Zr5N4 (R-3m) by DFT (r2SCAN) => cell volume per atom 13.4 Å³/atom
C$_{12}$H$_{12}$Cl$_4$N$_2$Pd (P$\bar{1}$, #2) by rVV10 => cell volume per atom 11.5 Å³/atom; vs experiment: volume = 11.74 Å³/atom (193 K, diffraction)
CoNiW2P4 (P-3m1), +1.5% shear strain between [0001] and [1-100] by DFT (r2SCAN) => electronic density of states near the Fermi level (within about 0.2 eV) 0.310 states/eV per atom, E$_{strain}$ 1.516 meV atom⁻¹, shear stress 2.460 GPa
FePdF$_6$ (R$\bar{3}$, #148) by SCAN (remark: doubtful: it includes the strain energy of another functional's geometry) => E$_f$ -2.00 eV per atom
AgScSe$_2$ (P4$_2$/m, #84) by DFT-PBEsol => cell volume per atom 29.1 Å³/atom
C$_2$I$_4$O$_2$Pt$_2$ (C2/c, #15) by rev-vdW-DF2 (remark: doubtful) => electron effective mass 2.36 m₀
Cs4Mg2Cd2Sb3As (Fmm2) by PET-OMat-S (machine-learned potential) => cell volume per atom 36.6 Å³/atom
Ge$_2$Te (Cmcm, #63) by DFT (LDA) => electronic density of states near the Fermi level (within about 0.2 eV) 0.150 states/eV per atom
AlAs (Pa$\bar{3}$, #205), at the lattice parameters of GaAs by GFN1-xTB (tight binding) => longitudinal sound speed in the polycrystalline material 4.254 km/s, shear sound speed (polycrystalline) 2.705 km/s, Debye temperature (elastic) 315.6 K; vs experiment: unstrained AlAs (F-43m): longitudinal speed of sound = 5.7 km/s (approximate, derived from GaAs/AlAs superlattice line frequencies with elastic model, along growth axis, Raman folded acoustic phonons); unstrained AlAs (cubic, F-43m): Debye temperature = 417 K (300 K)
RbInBiH (R3m, #160) by DFT-PBEsol => lowest ω$_{opt}$(Γ) (< 0 if imaginary) 55.95 cm^-1
CO2 (Cmce) by HSE06+D3(BJ) => theoretical lowest direct bandgap 8.965 eV, median ħω of optical transitions 11.55 eV
Fe$_2$Zn$_3$Ge (P6$_3$/mmc, #194) by rev-vdW-DF2 => total magnetic moment per atom 0.80 μ_B/atom
LuTaSe4 (P2/c) by DFT-PBEsol => electron effective mass 1.30 m₀
La$_5$Sn$_2$O$_{12}$ (C2/m, #12) by r2SCAN+rVV10 => electronic density of states near the Fermi level (within about 0.4 eV) 0.855 states/eV per atom
WMo$_5$N$_3$ (P3m1, #156) by PET-MAD-S 1.6 (machine-learned potential) => bulk modulus B$_0$ 257 GPa
PbCdSe$_2$ (Pmmn, #59) by rev-vdW-DF2 (remark: without LO-TO splitting) => maximum zone-center phonon frequency (no LO-TO splitting) 195 cm^-1
WMo2Se6 (P-6m2), +3% biaxial strain in the (0001) plane by GFN1-xTB (tight binding) (remark: doubtful: it relaxed to a cell whose proportions differ from the given one's by over 8%) => electron effective mass 0.98 m₀
Ir$_2$InB (Cmcm, #63), uniaxial strain ε = -1% along [010] by PET-OMat-S (machine-learned potential) => E$_{strain}$ 1.079 meV atom⁻¹, uniaxial stress (+ tensile, − compressive) -2.425 GPa
K2Zn2STeSe (Cm) by MACE-MPA-0 (machine-learned potential) => bulk modulus B$_0$ 21 GPa
Pb3Be2S5 (I4/mmm) by DFT-PBEsol => E$_f$ -0.39 eV per atom
Ba3Fe3Si2TaO14 (P321), spins parallel by hybrid DFT (HSE06) => total magnetic moment per atom 0.65 μ_B/atom
MgPbSSe (P$\bar{6}$m2, #187), +0.8% biaxial strain parallel to (0001) by SCAN => cell volume per atom 23.6 Å³/atom
CrMg$_6$ (Fm$\bar{3}$m, #225) by r2SCAN+SOC (remark: not the ground state) => total magnetic moment per atom 0.52 μ_B/atom
BeO$_2$ (Pa$\bar{3}$, #205) by TM => electron effective mass 1.69 m₀
Ni$_2$VSi (Pmc2$_1$, #26) by DFT-PBEsol => electronic density of states near the Fermi level (within about 0.2 eV) 0.837 states/eV per atom
Zr2PdAu3 (P4mm) by MACE-MPA-0 (machine-learned potential) (remark: without LO-TO splitting) => maximum zone-center phonon frequency (no LO-TO splitting) 185 cm^-1
Rh$_2$AgGe (Pm$\bar{3}$m, #221) by optB88-vdW (remark: doubtful: it includes the strain energy of another functional's geometry) => E$_f$ -0.07 eV per atom
Al$_4$C$_2$SSe (I$\bar{4}$, #82) by MS2 => electron effective mass 0.32 m₀
Cu$_6$TaVTe$_8$ (P$\bar{4}$m2, #115), +2% biaxial strain parallel to (110) by hybrid DFT (HSE06) => strain along the (110) plane normal -0.999 %
Y3GaO6 (Cmc21) by DFT-PBEsol => cell volume per atom 13.0 Å³/atom
SnZrO$_3$ (P4mm, #99), uniaxial strain ε = -0.5% along [110] by MACE-MPA-0+D3(BJ) (machine-learned potential) => cell volume per atom 14.9 Å³/atom
Hg$_2$SiTe$_4$ (Aem2, #39) by DFT (r2SCAN) (remark: doubtful: it includes the strain energy of another functional's geometry) => total energy with respect to the I$\bar{4}$-ordered phase 65.78 meV atom⁻¹